| Compound | Space group | System | Functional | Result | expt. |
|---|---|---|---|---|---|
| PbSi₄O₉ | C2, no. 5 | - | DD-PBE0 | calculated Eg (direct) 6.166 eV | - |
| cubic CeO₂ | - | under uniaxial strain of -1.5% in the [001] direction | DFT (r2SCAN) | calculated Eg (direct) 2.261 eV | unstrained CeO2 (cubic fluorite, Fm-3m): smallest direct gap 3.27 eV (powder, UV-vis absorption) |
| SrNaAt₃ | P6₃/mmc, no. 194 | at 3 GPa | DFT (r2SCAN) | average volume per atom 44.1 A^3/atom | - |
| ordered Sc₀.₅Ga₀.₅N | Cmmm, no. 65 | - | GW (G₀W₀@HSE06) | calculated VBM–CBM gap 2.28 eV | - |
| CaBa₂Te₃ | P3̄m1, no. 164 | - | PET-OMat-S (machine-learned potential) | bulk modulus B0 31 GPa | - |
| Li2AcBSe4 | I-42m | - | DFT-PBEsol | heat of formation -1.16 eV atom⁻¹ | - |
| CuCdLa₂Si₂ | P6̄m2, no. 187 | - | hybrid DFT (HSE06) | calculated VBM–CBM gap 0.00 eV | - |
| Pb₄SSe₂Te | C2/m, no. 12 | - | DFT (r2SCAN) | lattice constant a 14.59 Å; length of lattice vector b 4.395 Å; cell parameter along the c axis 7.595 Å; volumetric mass density 7.934 g/cm3; mean nearest-neighbour distance 3.071 Å; β (conventional cell) 99.84 ° | - |
| HfGeO4 | C2221 | - | DFT (r2SCAN) | calculated Eg (direct) 5.212 eV | - |
| CuYSTe | R3̄m, no. 166 | - | hybrid DFT (HSE06) | lattice constant a 4.409 Å; cell parameter along the c axis 33.91 Å; volumetric mass density 5.448 g/cm3; mean nearest-neighbour distance 2.658 Å | - |
| Cd₄S₂SeTe | R3m, no. 160 | under uniaxial strain of +1.5% in the [11̄00] direction | PET-OMAD-S (machine-learned potential) | wavenumber of the lowest-lying optical phonon at the Brillouin zone centre (negative if imaginary) 24.63 cm-1 | - |
| Al₂Cu₂SeSTe₂ | C2, no. 5 | - | MACE-MPA-0+D3(BJ) (machine-learned potential) | bulk modulus B0 63 GPa | - |